Simulation summary

Formula; Symmetry; System; Method; Remark; Result; observed
Zr2Ti2Hf3Si5; #5; pressure: 3 GPa; PET-MAD-S 1.6 (machine-learned potential); -; V/N 17 Å^3/atom; -
RuCo; #6; (001)-plane biaxial strain: +1.5%; SevenNet-l3i5 (machine-learned potential); -; V/N 13 Å^3/atom; -
KInS2; #166; (0001)-plane biaxial strain: -0.75%; GGA-PBE; -; CBM effective mass 0.22 m_e; -
L12 PtNi3; Pm-3m; -; r²SCAN; doubtful; "electronic density of states near the Fermi level (within about 0.2 eV) 1.249 states/eV per atom; avg. Fermi velocity vF 2.683 10⁵ m/s"; -
YAlO3; #62; -; GGA-PBE; -; static dielectric constant 18; static permittivity = 16 (300 K, at 10 GHz)
Au3Ag2In2Sb3; #6; -; r²SCAN; -; mean first-shell distance ⟨R⟩ for the Sb site 3.218 Å; -
hcp Ni; #194; (0001)-plane biaxial strain: +3%; revPBE; -; "electronic density of states near the Fermi level (within about 0.2 eV) 2.195 states/eV per atom; DOS spin polarization near EF -84.11 %; highest spin moment of any atom 0.659 μB; E_strain 17.51 meV per atom; half-trace of the in-plane stress tensor (compression negative) 9.705 GPa"; unstrained Ni (Fm-3m): ordered moment = 0.6 μB (for Ni, reduced to saturation at 0 K)
MnNiCl4; Cmmm; +1.5% shear strain between [001] and [010]; HSE06; -; magnetic moment 0.5 Bohr magnetons per atom; -
Bi2Br3I3; -; atomically thin sheet, in-plane uniaxial ε = +2.4%, ⊥ shortest lattice translation; GGA-PBE; -; in-plane transverse strain -0.936 %; -
RuCu3; #65; using the CoCu3 cell parameters; GGA-PBEsol; -; avg. Fermi velocity vF 5.077 10⁵ m/s; -
Hg3Cd3STe5; #47; -; GGA-PBE; -; V/N 28 Å^3/atom; -
cubic BaTiO3; #221; -; GGA-PBEsol; doubtful; directionally averaged hole effective mass (harmonic mean) 1.097 m_e; -